Simulation summary

Task: estimate the DD-RSH-CAM result for PTeF3 [Pmn21] (at 8 GPa).
Answer: theoretical bandgap 4.0 eV

Q: What does PBEsol give for K2TaNbO6 [Cm, no. 8] (+2% [001] uniaxial strain, lateral dimensions fixed)?
A: The static ε_r is 80.
Experimentally, KTa0.50Nb0.50O3 (alloy) has a static permittivity of 290 (at 12.5 GHz, 350 nm film on R-plane sapphire, resonant cavity).

Task: estimate the r²SCAN result for Rb2TeO2F4 [I4/m, no. 87] (-2.25% [100] uniaxial strain, lateral dimensions fixed).
Answer: 50th-percentile optical transition energy 12.88 eV

Task: estimate the rVV10 result for In3Te4 [R-3m] (-3% uniaxial strain along [0001]).
Answer: volume per atom 32 Å^3/atom

Task: estimate the DSH result for K2ZrPoO6 [Fm-3m, no. 225].
Answer: theoretical smallest valence-to-conduction band gap at the same k-point 3.084 eV

Q: What does TASK give for a sheet of WMoO6?
A: The harmonic mean of the directional hole effective masses is 1.156 mₑ.

Task: estimate the PBEsol result for Y2RePt3Si4 [P-4m2, no. 115] ((001) in-plane biaxial strain of +4.5%, no out-of-plane cell relaxation).
Answer: electronic density of states near the Fermi level (within about 0.2 eV) 0.393 states/eV per atom, energy difference ΔE with respect to the unstrained lattice 74.95 meV atom⁻¹ and average in-plane stress (tensile positive) 14.29 GPa

Task: estimate the HSE06 result for Ti2V3Rh [R-3m, no. 166].
Answer: lowest zone-centre optic mode frequency (negative when imaginary) 171.2 1/cm

Q: What does rVV10 give for C11H7N [P21, no. 4] (under 1.5 GPa) (remark: doubtful: the cell isn't fully relaxed)?
A: The volume per atom is 9 Å^3/atom.
Measurements on C11H7N (P21) at ambient pressure find a volume of 10.20 Å³/atom (100 K, diffraction).

Q: What does PBEsol give for Ge4SOTe2 [Fmm2, no. 42]?
A: The enthalpy of formation is -0.3 eV atom⁻¹.

Task: estimate the vdW-DF result for In4Ga2Se5S [P3m1, no. 156] (under 8 GPa).
Answer: harmonic mean of the directional hole effective masses 0.215 mₑ

Q: What does r²SCAN give for CsCdCO3H [P-6m2]?
A: The density is 4.569 g cm⁻³, the mean nearest-neighbour distance is 1.761 Å, the a is 5.456 Å, the c-axis length is 4.319 Å and the mean Cs-site bond distance (CN = 6) is 2.851 Å.

Q: What does rev-vdW-DF2 give for AsS (arsenic monosulfide) [F-43m, no. 216]?
A: The theoretical bandgap is 0.0 eV.
Experiment gives AsS (realgar, P21/c) an optical gap of 2.4 eV (photoconductivity).

Q: What does r²SCAN give for Co4PtNi3 [C2/m, no. 12] ((100) in-plane biaxial strain of -2.25%, no out-of-plane cell relaxation)?
A: The magnetic moment per atom is 1.2 μB/atom.

Task: estimate the PBEsol result for CsGeN [P4/nmm, no. 129].
Answer: harmonic mean of the directional hole effective masses 2.203 mₑ, Hill-averaged shear modulus G_H 5.21 GPa, Hill Young's modulus E_H 13.06 GPa, ν_H 0.254 and longitudinal wave speed c_L in a polycrystal 2.010 km s⁻¹

Task: estimate the r²SCAN result for ScPd5As [P4/mmm, no. 123].
Answer: enthalpy of formation -0.7 eV atom⁻¹

Task: estimate the WC result for LiTaO3 [R-3c].
Answer: theoretical smallest valence-to-conduction band gap at the same k-point 3.312 eV
In experiments on LiTaO3 (R3c), the smallest direct gap is 4.9 eV (298 K).

Q: What does LDA give for HfZrCN [P4mm, no. 99]?
A: The electronic density of states near the Fermi level (within about 0.2 eV) is 0.208 states/eV per atom.

Q: What does r2SCAN0 give for SrCa3O12 [C2]?
A: The theoretical smallest valence-to-conduction band gap at the same k-point is 5.756 eV and the 50th-percentile optical transition energy is 13.76 eV.

Task: estimate the SCAN+rVV10 result for In2Au4SbAs [I4/mmm].
Answer: volume per atom 21 Å^3/atom

Task: estimate the EAM (force field) result for CoTi2Cu2 [P-3m1].
Answer: C44 36.49 GPa, ν_H 0.359, longitudinal wave speed c_L in a polycrystal 4.885 km s⁻¹, transverse acoustic velocity v_T in polycrystalline form 2.290 km s⁻¹ and elastic Debye temperature θ_D 315.6 K

Q: What does r²SCAN give for CaBi2S4 [I422, no. 97]?
A: The density is 5.301 g cm⁻³, the mean nearest-neighbour distance is 2.790 Å, the a is 7.244 Å, the c-axis length is 6.999 Å and the mean Bi-site bond distance (CN = 4) is 2.732 Å.

Q: What does optB88-vdW give for Lu3CP [Cmcm, no. 63]?
A: The electronic density of states near the Fermi level (within about 0.2 eV) is 0.747 states/eV per atom.

Q: What does mBJ give for Y2ScTiO6 [R-3]?
A: The theoretical bandgap is 1.7 eV.